{"compound": "WTaSe4", "space_group": "C2/m", "system": "uniaxial [001] strain of +1%", "method": "PBE+D3(BJ)", "a-axis length [angstrom]": 25.89, "b-axis length [angstrom]": 3.344, "lattice parameter c [angstrom]": 5.868, "density [g/cm^3]": 9.134, "average nearest-neighbor distance [angstrom]": 2.554, "minimum distance from Ta to its nearest neighbors [angstrom]": 2.572, "experiment": "unstrained W0.50Ta0.50Se2 (alloy, CdCl2 type, R-3m): density = 8.999 g/cm³ (powder, X-ray density)"}
{"compound": "chalcopyrite copper indium diselenide", "space_group": "I-42d", "system": "under biaxial strain of +3% in the (001) plane", "method": "SevenNet-l3i5 (machine-learned potential)", "atomic volume [Å³ per atom]": 25.9, "experiment": "unstrained CuInSe2 (I-42d): volume = 24.29 Å³/atom (diffraction)"}
{"compound": "NiMnCoFe", "space_group": "Pmmm", "method": "PBEsol", "computed VBM–CBM gap [eV]": 0.00}
{"compound": "Mo2SeTe3", "space_group": "P-6m2", "method": "PBE", "remark": "doubtful: it includes the strain energy of another functional's geometry", "enthalpy of formation [eV/atom]": -0.36}
{"compound": "KTaO3", "space_group": "Pm-3m", "method": "r2SCAN", "Debye temperature from elastic constants [K]": 621.4, "experiment": "Debye temperature = 594 K (cubic perovskite, from elastic constants, low-temperature limit)"}
{"compound": "Al4Sb3As", "space_group": "P-43m", "method": "PBE", "orientationally averaged effective hole mass (harmonic average) [m0]": 0.164, "modulus of rigidity (Hill average) [GPa]": 30.81, "modulus of elasticity (Hill average) [GPa]": 77.41, "elastic tensor component C11 [GPa]": 81.90, "elastic tensor component C12 [GPa]": 38.38}
{"compound": "ScGaO3", "space_group": "C2/m", "method": "r2SCAN", "enthalpy of formation [eV/atom]": -2.91}
{"compound": "Bi2Se3 (bismuth selenide)", "system": "two-dimensional structure", "method": "PBE+D4", "E_vac − E_CBM [eV]": 4.99}